{"compound": "Ga3AlAs4", "space_group": "Cm", "system": "+1% biaxial strain in the (001) plane, other dimensions held", "method": "MACE-MPA-0 (machine-learned potential)", "lowest optical phonon frequency at Γ (imaginary shown as negative) [cm-1]": 60.81}
{"compound": "AuTe2I", "space_group": "Pmma", "system": "(001) biaxial strain, ε = +2.4%", "method": "GGA-PBE", "remark": "doubtful", "mean density of states in a window of roughly ±0.2 eV centred on E_F [states/eV per atom]": 0.137}
{"compound": "NbW3S7Se", "space_group": "Pm", "system": "+1% biaxial strain in the (001) plane", "method": "PBE+D3(BJ)", "remark": "doubtful: the average over energy may be far from the value at the Fermi level itself, and can even change the other way", "mean density of states in a window of roughly ±0.4 eV centred on E_F [states/eV per atom]": 0.230}
{"compound": "LaOBiS2", "space_group": "P4/nmm", "system": "ε_[110] = +1.5%, uniaxial", "method": "vdW-DF-cx", "atomic volume [Å3/atom]": 22.9}
{"compound": "cubic perovskite lead metastannate", "space_group": "Pm-3m", "system": "at 6 GPa", "method": "BLYP", "atomic volume [Å3/atom]": 13.9, "measured": "PbSnO3 (Fd-3m) at ambient pressure: volume 15.39 Å³/atom (diffraction)"}
{"compound": "Sn6S5Se", "space_group": "P-3m1", "method": "PET-OMAD-S (machine-learned potential)", "lowest optical phonon frequency at Γ (imaginary shown as negative) [cm-1]": 31.22}
{"compound": "Sn3N4 (tin(IV) nitride)", "space_group": "I-43d", "method": "GGA-PBE", "heat of formation [eV per atom]": 0.36}
{"compound": "InGa3Se4", "space_group": "P3m1", "system": "-1% biaxial strain in the (0001) plane", "method": "r²SCAN", "CBM effective mass [mₑ]": 0.13}
{"compound": "Fe2Pd", "space_group": "P-6m2", "method": "EAM (force field)", "K_0 [GPa]": 137}
{"compound": "ordered PtSi0.75Ge0.25", "space_group": "Pm", "method": "GGA-PBE", "mean density of states in a window of roughly ±0.2 eV centred on E_F [states/eV per atom]": 0.246}
{"compound": "ZrTi3O8", "space_group": "C2/m", "system": "+1% biaxial strain in the (001) plane", "method": "DFT-LDA", "lattice parameter a [Å]": 9.283, "b-axis lattice constant [Å]": 6.072, "lattice parameter c [Å]": 4.570, "mass density [g/cc]": 4.679, "average distance from each atom to its closest neighbor [Å]": 1.953, "minimum first-shell coordination distance d_min of Zr [Å]": 2.060}
{"compound": "B1 indium(III) nitride", "system": "at the lattice parameters of ScN", "method": "GGA-PBEsol", "K_0 [GPa]": 305, "measured": "unstrained InN (rocksalt, Fm-3m): bulk modulus 170 GPa"}
{"compound": "monoclinic aluminium niobate", "system": "(100) biaxial strain, ε = +3%", "method": "optB86b-vdW", "computed minimum direct energy gap [eV]": 3.558}
{"compound": "AsTaO4", "space_group": "Pmn21", "method": "PBE0@PBE", "computed minimum direct energy gap [eV]": 4.187}
{"compound": "TiPtS4", "space_group": "P2/m", "system": "at the lattice parameters of HfPtS4", "method": "GW (G0W0 from PBE)", "computed minimum direct energy gap [eV]": 1.425}
{"compound": "WReSe4", "space_group": "P-6m2", "system": "at 2 GPa", "method": "optB88-vdW", "mean density of states in a window of roughly ±0.2 eV centred on E_F [states/eV per atom]": 0.549}
{"compound": "InGa2AlO6", "space_group": "R3", "method": "MACE-MPA-0 (machine-learned potential)", "K_0 [GPa]": 184}
{"compound": "RbLaAu4O8", "space_group": "I-4", "method": "GGA-PBEsol", "lattice parameter a [Å]": 6.283, "lattice parameter c [Å]": 10.18, "mass density [g/cc]": 9.427, "average distance from each atom to its closest neighbor [Å]": 2.092, "minimum first-shell coordination distance d_min of Au [Å]": 1.997, "longest Au–X distance (X = first-shell neighbor) [Å]": 2.010}
{"compound": "MnCoPd3Fe3", "space_group": "P-4m2", "method": "SevenNet-l3i5 (machine-learned potential)", "remark": "without LO-TO splitting", "highest-frequency Γ mode without LO–TO splitting [cm-1]": 264}
{"compound": "Zr4Al3C6", "space_group": "P63/mmc", "system": "at 10 GPa", "method": "r²SCAN", "atomic volume [Å3/atom]": 11.8}
{"compound": "In3La3TlGa2", "space_group": "P-6", "method": "PET-OMAD-S (machine-learned potential)", "lowest optical phonon frequency at Γ (imaginary shown as negative) [cm-1]": 41.98}
{"compound": "WRuN2", "space_group": "Pmm2", "method": "WC", "mean density of states in a window of roughly ±0.2 eV centred on E_F [states/eV per atom]": 0.528, "mean magnitude of the group velocity on the Fermi surface [10⁵ m/s]": 3.139}
{"compound": "Ag2NiSn", "space_group": "Pm", "method": "GGA-PBE", "mass density [g/cc]": 9.330, "average distance from each atom to its closest neighbor [Å]": 2.672, "lattice parameter a [Å]": 5.590, "b-axis lattice constant [Å]": 4.476, "lattice parameter c [Å]": 5.638, "conventional-cell β [°]": 97.27}
{"compound": "FeTeS", "space_group": "Pmn21", "system": "[001], [100] shear strain component = +4.5%", "method": "PET-OMat-S+D3(BJ) (machine-learned potential)", "E_strained − E_unstrained [meV per atom]": 6.965, "shearing stress [GPa]": 3.139}
{"compound": "Ta2Nb2WGe5", "space_group": "R-3m", "method": "GGA-PBE", "heat of formation [eV per atom]": 0.19}
{"compound": "VMo3Ge4Si4", "space_group": "Imm2", "method": "GGA-PBE", "mean density of states in a window of roughly ±0.4 eV centred on E_F [states/eV per atom]": 0.298}
{"compound": "1T-platinum ditelluride", "system": "(10-10) biaxial strain, ε = -2%", "method": "PBE+D3(BJ)", "remark": "doubtful", "mean magnitude of the group velocity on the Fermi surface [10⁵ m/s]": 5.491}
{"compound": "CaCd2P2", "space_group": "P-3m1", "system": "at 6 GPa", "method": "PBE+D3", "directional harmonic mean hole mass ⟨1/m_h*⟩⁻¹ [mₑ]": 0.203}
{"compound": "BaCaLuAsO6", "space_group": "P42/mmc", "method": "PBE+D3", "computed bandgap [eV]": 2.97}
{"compound": "LuGaAl2O6", "space_group": "Cm", "method": "r²SCAN", "CBM effective mass [mₑ]": 0.38}
{"compound": "Al", "space_group": "Fm-3m", "system": "-2.4% biaxial strain in the (110) plane", "method": "r²SCAN", "remark": "doubtful: it includes the strain energy of another functional's geometry", "E_strained − E_unstrained [meV per atom]": 5.409}
{"compound": "ZrPtS4", "space_group": "P2/m", "method": "HSE06@PBE", "computed bandgap [eV]": 1.23}